Crystal; Space group; System; Functional; Remark; Result; lab value
Ba2LaRuO6; R-3; +1.5% biaxial strain in the (0001) plane, other dimensions held; r²SCAN; not the ground state; wavenumber of the lowest-lying optical phonon at the Brillouin zone centre (negative if imaginary) 56.38 cm^-1; -
GaAl5P3Sb3; Pmm2; -; GGA-PBEsol; -; "isotropic shear modulus μ (Hill approximation) 35.98 GPa; Hill-averaged Young's modulus 91.30 GPa; νH 0.269; estimated Vickers hardness (empirical correlation) 5.433 GPa; longitudinal sound velocity vl (polycrystalline) 5.500 km/s; shear sound speed (polycrystalline) 3.093 km/s"; -
MnAl3; Pm-3m; at 12 GPa; r²SCAN; doubtful; wavenumber of the lowest-lying optical phonon at the Brillouin zone centre (negative if imaginary) 253.9 cm^-1; -
CdZn3Te2Se2; Amm2; -; Stillinger-Weber (force field); -; "isotropic shear modulus μ (Hill approximation) 28.22 GPa; Hill-averaged Young's modulus 73.79 GPa; maximum zone-centre vibrational frequency of the computational cell 308.1 cm^-1; νH 0.307; longitudinal sound velocity vl (polycrystalline) 4.256 km/s; shear sound speed (polycrystalline) 2.245 km/s"; -
Zr4BN3; Pm-3m; -; mBEEF; -; enthalpy of formation -1.59 eV per atom; -
Zn3S2Se; P3m1; -1.5% biaxial strain in the (0001) plane; GGA-PBEsol; -; "energy difference ΔE with respect to the unstrained lattice 4.623 meV per atom; ⟨σ∥⟩ (tension positive) -2.315 GPa"; -
ThCr2Si2-type BaRu2As2; -; -; HSE; -; N(E) within ~0.2 eV of EF 0.253 states/eV per atom; -
KAgGeCl6; F-43m; -; HSE; -; enthalpy of formation -1.01 eV per atom; -
KIrTe2; P-3m1; -; HSE; without LO-TO splitting; highest phonon wavenumber at q = 0 (without LO–TO splitting) 190 cm^-1; -
Hf4W; I4/m; -; r²SCAN; -; N(E) within ~0.2 eV of EF 1.161 states/eV per atom; -
NaLi2O3; R32; -; HSE; -; calculated VBM–CBM gap 4.06 eV; -
Al3NPSb; P3m1; -; PET-MAD-S 1.6 (machine-learned potential); -; compression modulus 78 GPa; -
YCu4Ag; F-43m; -; r²SCAN; -; "λ 0.355; electron mean free path (EMFP) at 300 K 6.746 nm"; -
HfIn2Al; I-4m2; -; GGA-PBEsol; without LO-TO splitting; highest phonon wavenumber at q = 0 (without LO–TO splitting) 221 cm^-1; -
barium bismuthate; R3; -; r²SCAN; without LO-TO splitting; highest phonon wavenumber at q = 0 (without LO–TO splitting) 556 cm^-1; BaBiO3 (monoclinic distorted perovskite, C2/m): highest zone-centre phonon = 570 cm⁻¹ (Raman scattering)
VNi; P21/m; -; MEAM (force field); without LO-TO splitting; highest phonon wavenumber at q = 0 (without LO–TO splitting) 345 cm^-1; -
CaNiCuSi2; I-4m2; -; MS-B86bl; -; N(E) within ~0.2 eV of EF 0.481 states/eV per atom; -
HfTaAl2; P4/mmm; -; HSE; doubtful; average vF 6.803 10⁵ m/s; -
La2CuSi; Amm2; -; r2SCAN+SOC; -; "N(E) within ~0.2 eV of EF 0.928 states/eV per atom; average vF 2.474 10⁵ m/s"; -
RbHgGaF6; P312; -; SevenNet-0 (machine-learned potential); -; "isotropic shear modulus μ (Hill approximation) 9.68 GPa; Hill-averaged Young's modulus 25.68 GPa; elastic tensor component C11 57.26 GPa; elastic tensor component C12 37.44 GPa; elastic tensor component C13 11.97 GPa; elastic tensor component C33 22.69 GPa"; -
BaSe2S; Cc; -; GGA-PBEsol; without LO-TO splitting; highest phonon wavenumber at q = 0 (without LO–TO splitting) 320 cm^-1; -
SrBi2O4; C2/m; -; rVV10; without LO-TO splitting; highest phonon wavenumber at q = 0 (without LO–TO splitting) 627 cm^-1; -
CaCo2Si2; I4/mmm; -; RPA@r2SCAN; -; enthalpy of formation -0.49 eV per atom; -
GaB2; P6/mmm; -; vdW-DF3-opt1; -; cell volume per atom 9.5 Å3/atom; -